We ran DFT (LDA) on tetragonal HfSiO₄ (I4₁md, tetragonal) and found that its density is 7.549 g/cm³, its mean distance to the nearest neighbour is 1.798 Å, its lattice constant a is 6.330 Å, its lattice constant c is 5.942 Å and its mean distance from the Hf site to its 6 nearest neighbours is 2.038 Å. In the lab, HfSiO4 (phase not stated) shows a density of 6.97 g/cm³.
When rhombohedral ordered Hf₀.₄Zr₀.₆O₂ (R-3m, rhombohedral) is calculated with DFT-PBE, the lattice constant a is 3.606 Å, the lattice constant c is 44.17 Å, the density is 7.918 g/cm³, the mean distance to the nearest neighbour is 2.200 Å, the shortest distance from O to its first shell of neighbours is 2.187 Å and the longest distance from O to its first shell of neighbours is 2.229 Å.
When tetragonal CaLaSn₆ (P4/mmm, tetragonal) (ε_biax = -1% in the (110) plane) is calculated with DFT-PBEsol, the density of states within about 0.2 eV of the Fermi level is 0.459 states/eV per atom, the energy relative to the unstrained cell is 1.966 meV/atom and the mean in-plane stress, positive in tension is -1.217 GPa.
We ran PET-MAD-S 1.6+D3(BJ) (machine-learned potential) on O3-NaScO2 (R-3m) and found that its volume is 11.4 Å³ per atom. In the lab, NaScO2 (R-3m) shows a volume of 11.77 Å³/atom (diffraction).
When cubic Ba₂ZrTiO₆ (Fm-3m, cubic) (pressure: 5 GPa) is calculated with B3LYP, the calculated smallest direct gap is 4.162 eV.
We ran DFT-PBEsol on β-quartz SiO₂ (ε_biax = -1.5% in the (11-20) plane) and found that its energy relative to the unstrained cell is 4.455 meV/atom and its mean in-plane stress, positive in tension is -3.065 GPa.
We ran MACE-MPA-0 (machine-learned potential) on monoclinic Fe₂CoNi (P2/m, monoclinic) (remark: without LO-TO splitting) and found that its top optical phonon is 245 cm⁻¹.
We ran PET-OMAD-S+D3(BJ) (machine-learned potential) on trigonal ZnSiN₂ (P3m1, trigonal) and found that its elastic constant C44 is 71.07 GPa, its Poisson's ratio (Hill average) is 0.287, its longitudinal speed of sound in a polycrystal is 8.033 km/s, its transverse speed of sound in a polycrystal is 4.387 km/s and its elastic Debye temperature is 670.4 K.
When tetragonal TiIn₂ (I4/mmm, tetragonal) is calculated with DFT-r2SCAN (remark: doubtful), the density of states within about 0.2 eV of the Fermi level is 0.410 states/eV per atom.
When Pb3HfTi2O9 (Cm) is calculated with DFT (LDA), the volume is 12.6 Å³ per atom.
We ran DFT-HSE06 on an ultrathin sheet of ordered GeS₀.₅Se₀.₅ and found that its electron affinity is 3.07 eV.
We ran PBE+U on rhombohedral Tl₂NiC₂O₆ (R-3, rhombohedral) and found that its lattice constant a is 4.958 Å and its lattice constant c is 24.95 Å.
When trigonal Se (P3₁21, trigonal) (ε_biax = +3% in the (0001) plane) is calculated with HSE06@PBE, the calculated smallest direct gap is 1.450 eV. When unstrained Se (P3221) is measured, the smallest direct gap is 1.95 eV (at an unstated temperature).
We ran DFT (LDA) on tetragonal Sr₂SnTiO₆ (P4/mmm, tetragonal) (initial structure: P4/mmm) (remark: doubtful: it includes the strain energy of another functional's geometry) and found that its energy of formation is -3.04 eV per atom.
When MnZnO2 (Pmc21) (-3% biaxial strain in the (001) plane) is calculated with DFT-PBE, the largest spin moment on one atom is 4.353 μB, the energy relative to the unstrained cell is 11.75 meV/atom and the mean in-plane stress, positive in tension is -4.672 GPa.
We ran DFT (LDA) on cubic Mg₃ScAg₄ (Im-3m, cubic) and found that its density of states at the Fermi level is 0.640 states/eV per atom.